Computed values

Al3GaAs4 [P-43m], +4.5% biaxial strain in the (111) plane; DFT-PBEsol (remark: doubtful: it includes the strain energy of another functional's geometry); E_strain: 52.83 meV atom⁻¹
Al3PAs2 [Imm2]; HSE06+D4; computed electronic band gap: 2.1 eV
beta-caesium chloride; DFT (LDA); εs: 5 [measured: CsCl (Pm-3m): static permittivity = 7.2]
Al2LaO6Y [R32, no. 155], [0001] axis strained uniaxially by +1%; HSE06@PBE; computed Eg (direct): 6.751 eV